Q: What does PET-OMat-S (machine-learned potential) give for InAlGa₂Sb₃As [Pm]?
A: The bulk modulus K is 44 GPa.

Q: What does r2SCAN give for HfTiO4 [I41/amd]?
A: The polycrystalline shear modulus in the Voigt-Reuss-Hill approximation is 48.66 GPa, the Young's modulus (Voigt–Reuss–Hill average) is 135.7 GPa, the elastic stiffness c11 is 353.3 GPa, the elastic stiffness c12 is 137.2 GPa and the elastic stiffness c13 is 141.2 GPa.

Task: estimate the N12 result for MgLaCu₂P₂ [P-3m1] (remark: doubtful: it relaxed to a cell whose proportions differ from the given one's by over 8%).
Answer: bulk modulus K 104 GPa

Q: What does AM05 give for CsKH₂S₂ [Pm] (+1% isotropic strain within the (100) plane)?
A: The calculated lowest direct bandgap is 3.031 eV.

Q: What does HSE06 give for TiNi₂Si₂ [I4/mmm]?
A: The formation energy from the elements is -0.66 eV/atom.

Q: What does MACE-MPA-0 (machine-learned potential) give for Nb3Fe3Ni3InGa2 [Imm2]?
A: The transverse acoustic velocity vT in polycrystalline form is 2.478 km s⁻¹ and the Debye temperature (elastic) is 346.5 K.

Task: estimate the PBEsol result for Cu₂InGaSe₄ [I-4].
Answer: elastic stiffness c44 35.76 GPa, Poisson's ratio (Hill) 0.328, polycrystalline longitudinal sound velocity 4.205 km s⁻¹, transverse acoustic velocity vT in polycrystalline form 2.129 km s⁻¹ and Debye temperature (elastic) 250.5 K

Task: estimate the PBEsol result for CuIn₄AlSe₈ [P-42m].
Answer: bulk modulus K 33 GPa

Q: What does PBEsol give for Cs₂Rb₂BeAsP [R3m] (+2.25% isotropic strain within the (0001) plane)?
A: The strain energy is 3.823 meV atom⁻¹ and the mean biaxial stress (tension positive) is 0.684 GPa.

Task: estimate the r2SCAN result for half-Heusler HfIrAs [F-43m].
Answer: formation energy from the elements -1.04 eV/atom

Q: What does PBEsol give for InAsO₄ [I-4]?
A: The elastic stiffness c33 is 14.00 GPa, the elastic stiffness c44 is 6.45 GPa, the Poisson's ratio (Hill) is 0.328, the polycrystalline longitudinal sound velocity is 2.475 km s⁻¹, the transverse acoustic velocity vT in polycrystalline form is 1.253 km s⁻¹ and the Debye temperature (elastic) is 157.7 K.

Task: estimate the PBEsol result for Cd₅ZnS₄Se₂ [Cm].
Answer: formation energy from the elements -0.63 eV/atom

Task: estimate the optPBE-vdW result for Ba₂SrNSb [P4/mmm] (lattice parameters set to Ba₂SrNBi values) (remark: without LO-TO splitting).
Answer: maximum zone-center phonon frequency (no LO-TO splitting) 135 cm-1

Task: estimate the r2SCAN result for Ca4Sn3As5 [Cm].
Answer: electronic DOS in a window of about ±0.4 eV centered on the Fermi energy 0.341 states/eV per atom, maximum zone-centre vibrational frequency of the computational cell 240.6 cm-1 and E_mix (ref. CaSn₂ and CaAs₂, both Cmcm) 14.98 meV atom⁻¹

Q: What does RPA@r2SCAN give for MgSc2Ir [Fm-3m]?
A: The formation energy from the elements is -0.56 eV/atom.

Q: What does LDA give for Li₃SbS₄ [I-42m]?
A: The formation energy from the elements is -0.93 eV/atom.

Task: estimate the OFR2 result for NbRhAu [I4mm].
Answer: mean atomic volume 16.1 A^3/atom

Task: estimate the HSE03 result for MgCu2In2S5 [Cm] (+1.5% biaxial strain in the (010) plane).
Answer: calculated lowest direct bandgap 1.002 eV, strain energy 3.457 meV atom⁻¹ and mean biaxial stress (tension positive) 1.680 GPa

Q: What does r2SCAN give for HfNb3 [Fm-3m]?
A: The electronic DOS in a window of about ±0.2 eV centered on the Fermi energy is 1.585 states/eV per atom, the mean magnitude of the group velocity on the Fermi surface is 4.636 10⁵ m/s, the free-carrier plasma energy averaged over all directions is 7.735 eV and the orientation-averaged ρλ product is 4.350 10⁻¹⁶ Ω m².

Q: What does HSE06+D3(BJ) give for YBiO₂I₂ [P4mm] (+2% isotropic strain within the (001) plane)?
A: The calculated bandgap is 2.63 eV.

Task: estimate the r2SCAN+rVV10 result for Ir₂Ni [P-3m1] (uniaxial strain ∥ [11-20]: -2%).
Answer: magnetic moment 0.19 μ_B/atom

As measured, Nb3Pb (Pm-3n) has a volume of 18.96 Å³/atom (diffraction).
Task: estimate the PBEsol result for Nb₃Pb [Cmcm].
Answer: mean atomic volume 18.9 A^3/atom

Task: estimate the HSE06 result for LaAuGa₂Al₄ [P4/mmm].
Answer: elastic stiffness c33 157.6 GPa, elastic stiffness c44 63.92 GPa, Poisson's ratio (Hill) 0.283, polycrystalline longitudinal sound velocity 4.891 km s⁻¹, transverse acoustic velocity vT in polycrystalline form 2.692 km s⁻¹ and Debye temperature (elastic) 332.1 K

Q: What does r2SCAN+D4 give for LiCdInSe₃ [Cm]?
A: The mean high-frequency relative permittivity is 5.729 and the mean long-wavelength refractive index is 2.393.